DFT results

## Hg3Se2Cl2 in No. 199
HSE06+D3 results
volume: 26.2 Å³/atom
measured: volume 26.56 Å³/atom (diffraction)

## Ti2GdNaO6 in No. 31
DFT-r2SCAN results
remark: the magnetic order is undecided
maximum atomic magnetic moment μ_max: 6.87 μB
magnetic polarization J: 0.73 T
FM stabilisation energy against the most favourable competing order: 0.0 meV per magnetic atom